First-principles data

ordered Cd₀.₂₅Zn₀.₇₅Se (Pmn2₁, No. 31) / r²SCAN+rVV10 / atomic volume: 23.8 Å³ per atom
Sc2Zn3Ge (Pmc21) / r2SCAN meta-GGA / shear modulus: 68 GPa / Young's modulus E: 163 GPa
(001) CoLaN₃ surface (C2/m, No. 12), no spin / r2SCAN meta-GGA / ionization energy: 4.68 eV
sinhalite (AlMgBO₄) / r2SCAN meta-GGA / bulk modulus K: 180 GPa
magnesium cyanamide (MgCN₂) (I4̄2d, No. 122) / r2SCAN meta-GGA / atomic volume: 13.8 Å³ per atom
Sr2La2O5 (Cmce) / an estimate of Ce³⁺'s light (r²SCAN+U ΔSCF and a learned potential's force constants, scaled to measurement) / predicted energy of the 5d–4f luminescence of Ce³⁺: 2.25 eV
In₂ZnTeS₃ (Pm, No. 6) / r²SCAN+rVV10 / bulk modulus K: 38 GPa
rock-salt holmium monotelluride / r²SCAN+rVV10 / atomic volume: 28.2 Å³ per atom [experimental value: volume 27.98 Å³/atom (diffraction)]
(101̄) SnMgAg₂S₄ surface (Pc, No. 7) / r²SCAN+rVV10 / surface energy per unit area: 0.56 J m-2
Ho5Tl4 (P63/mcm), (21-30) surface / r2SCAN meta-GGA / workfunction: 3.56 eV
Ir₂Fe (Immm, No. 71), Clᵢ center / r2SCAN meta-GGA / binding energy Eb of one inserted Cl atom: -5.42 eV / relaxation volume of one Cl interstitial: 21.2 Å³ / net cell magnetic moment change ΔM for one added Cl atom: 2.13 Bohr magnetons
Nb₅N₆ (P6₃/mcm, No. 193) / revTPSS / ρ_calc: 7.49 g cm⁻³ / Fermi-level density of states: 0.41 per eV per atom
arsenic dioxide (AsO₂) (Pnma, No. 62) / r²SCAN+D4 / shear modulus: 22 GPa / Young's modulus E: 56 GPa
Mo (Im-3m) / r2SCAN meta-GGA / mean E_vac for a set of vacancies: 3.04 eV
benitoite (TiBaSi₃O₉) / TASK / TASK-calculated energy separation between the lowest direct gap and the fundamental gap: 0.02 eV
InCdAsS (R3m, No. 160) / HSE06 hybrid DFT / calculated Eg^dir: 0.92 eV / calculated electronic band gap Eg with SOC included: 0.79 eV
KU3O9 (P6/mmm) / r2SCAN meta-GGA / ρ_calc: 6.38 g cm⁻³ / energy relative to competing phases: 38 meV per atom / E_coh: 6.51 eV atom⁻¹ / Fermi-level density of states: 0.95 per eV per atom
CsCl-type InNi / r2SCAN meta-GGA / atomic volume: 15.1 Å³ per atom
(011̄5) HfSc₂N₂ surface (R3̄m, No. 166) / r2SCAN meta-GGA / surface energy per unit area: 1.47 J m-2
LiSr3RuO6 (R-3c), (01-12) surface / r2SCAN meta-GGA / surface energy per unit area: 1.07 J m-2
TiV2C (Cmcm), dilute Br solute / r2SCAN meta-GGA / C-site substitutional solution enthalpy of Br: 1.20 eV / solution energy of Br on the C site at saturation: 3.15 eV / Br_C defect relaxation volume ΔV_rel: 12.2 Å³
InCsI₂ (P2₁/m, No. 11), v_{I} (q = 0) center, I-rich / r²SCAN+rVV10 / formation energy E_f: 2.65 eV
barium (Ba) (Im3̄m, No. 229) / r²SCAN+rVV10 / net magnetic moment μ: 0.00 μ_B/atom
CaSnGeO5 (C2/c) / the study of doping limits (r²SCAN, against HSE06's band edges) / upper limit of the Fermi level under n-type doping, measured down from the CBM: -0.09 eV / lowest Fermi level attainable by p-type doping, referenced to the VBM: 1.24 eV